Simulation summary

| Crystal | Symmetry | Functional | Remark | Result | experiment |
|---|---|---|---|---|---|
| ordered Rb1.5K0.5AgAs | Pm, no. 6 | r2SCAN+SOC | - | valence-band spin splitting Δ_v 6 meV; SOC-induced conduction-band spin splitting 0.00 meV; conduction band spin splitting parameter α_c 0.12 eV Å | - |
| monoclinic AgO | - | hybrid DFT (HSE06) | - | calculated E_g (direct) 1.09 eV; calculated energy gap including spin-orbit interaction 0.87 eV | band gap = 1.0 eV (lower end of a quoted experimental range) |
| ordered Cs0.5Rb0.5FeCl4 | C2/m, no. 12 | hybrid DFT (HSE06) | - | maximum absolute site-projected moment within Fe spheres 3.94 μB; maximum absolute site-projected moment within Cl spheres 0.14 μB | - |
| CrNb2O6 | C2/m | r2SCAN+U | - | EFG tensor eigenvalue V_zz for Cr 3.63 ×10²¹ V/m²; η_Q(Cr) 0.70; Cr NQCC (absolute value) 13.2 MHz; highest NQR transition frequency for Cr 7.10 MHz; EFG tensor eigenvalue V_zz for Nb 7.16 ×10²¹ V/m²; η_Q(Nb) 0.53 | - |
| CoIrSe6 | P-1, no. 2 | DFT (r2SCAN) | - | Im ε_inter at ħω = 0.5 eV 6.7; Im ε_inter at ħω = 0.75 eV 11; Im ε_inter at ħω = 1 eV 14; Im ε_inter at ħω = 1.25 eV 14; Im ε_inter at ħω = 1.5 eV 18; Im ε_inter at ħω = 2 eV 17 | - |
| CuFePd6 | P4/mmm, no. 123 | DFT (r2SCAN) | - | distance between the nearest iron and palladium atoms 2.71 Å; NN Pd–Pd separation 2.71 Å; distance between the nearest palladium and copper atoms 2.73 Å | - |
| NpTe3 | Cmcm, no. 63 | r2SCAN+rVV10 | - | maximum sphere-projected spin moment 3.81 μB | - |
| O7Se3Si2Sm4 | I4_1/amd, no. 141 | hybrid DFT (HSE06) | 4f levels left out | calculated band gap E_g 3.25 eV | - |